Simulation summary

DFT-PBE gives Ca12N4As3P (Pm) an atomic volume of 21.6 Å³/atom.
DFT (LDA) gives galena (PbS) (Fm-3m) an atomic volume of 24.8 Å³/atom. As measured, it has a volume of 25.98 Å³/atom (200 K, diffraction).
PET-OMat-S (machine-learned potential) predicts that BaSrMoO4 (I4mm) has an atomic volume of 15.8 Å³/atom.
DFT-PBE predicts that wurtzite-derived MgGeN2 has an atomic volume of 12.1 Å³/atom.
DFT-PBE predicts that BaCaRuO4 (I4mm) has an atomic volume of 14.1 Å³/atom.
PET-OMat-S (machine-learned potential) gives La2ThIr3Cd3 (Amm2) an atomic volume of 23.2 Å³/atom.
MACE-MPA-0 (machine-learned potential) gives K2Cd2O3 (P2_1/c) an atomic volume of 19.3 Å³/atom. Experiment gives it a volume of 18.24 Å³/atom (diffraction).
DFT-PBEsol gives Sc2YGaN4 (Pmmm) an atomic volume of 11.6 Å³/atom.
PET-OMat-S (machine-learned potential) predicts that Na3Ag2Cl5 (Immm) has an atomic volume of 22.6 Å³/atom.
DFT-PBE gives alpha-quartz SiO2 (P3_221) an atomic volume of 13.4 Å³/atom. In the lab, it shows a volume of 12.56 Å³/atom (diffraction).
Buckingham (force field) predicts that TiO2 (Pnma) has an atomic volume of 17.1 Å³/atom. Experimentally, TiO2 (P42/mnm) has a volume of 10.41 Å³/atom (diffraction).
DFT-PBEsol predicts that fcc Co has an atomic volume of 10.4 Å³/atom. In the lab, Co (Fm-3m) shows a volume of 11.13 Å³/atom (diffraction).